rev-vdW-DF2 gives ZrS3 (Cmcm) (+1% uniaxial strain along [001]) a calculated smallest direct gap of 0.979 eV. In the lab, unstrained ZrS3 (ZrSe3 type, P21/m) shows a smallest direct gap of 2.57 eV (single crystal, E perpendicular to b, optical absorption).
evGW0@r2SCAN predicts that N (R-3c, #167) (remark: doubtful: the pseudopotential, basis or grid may have caused an error) has a calculated smallest direct gap of 14.55 eV. In the lab, N2 (Pa-3) shows an optical gap of 8.5 eV (film, 6 K, VUV absorption).
evGW@r2SCAN predicts that LaCuOTe (P4/nmm, #129) has a calculated smallest direct gap of 3.043 eV. In the lab, it shows a band gap of 2.4 eV (powder, optical measurement).
r²SCAN gives CSe2 (Cmce, #64) a calculated smallest direct gap of 2.722 eV.
LDA gives C6H5FN2 (P-1, #2) a calculated smallest direct gap of 3.608 eV.
r²SCAN predicts that TlRbLa2O4 (P-6m2) has a calculated smallest direct gap of 2.498 eV.
HSE predicts that Ba3Sr2PbO6 (C2) (on the lattice of Ba3Sr2CaO6) has a calculated smallest direct gap of 3.704 eV.
PBE0@PBE gives the calcium bismuth tantalum oxide Ca2BiTaO6 (Amm2, #38) a calculated smallest direct gap of 5.387 eV.
HSE gives BeZn4Se4Te (R3m, #160) a calculated smallest direct gap of 2.263 eV.
evGW0@r2SCAN predicts that SiC (P3m1, #156) (-2% equibiaxial strain in (11-20)) has a calculated smallest direct gap of 4.007 eV. When unstrained SiC (cubic, F-43m) is measured, the smallest direct gap is 6.0 eV (300 K).
DD-RSH-CAM gives KrF3 (P2_1/c, #14) a calculated smallest direct gap of 8.252 eV.
HSE06+D3 predicts that C26H34N4 (P-1) (at 3 GPa) has a calculated smallest direct gap of 2.166 eV and a hole mass (harmonic mean over directions) of 1.148 m_e.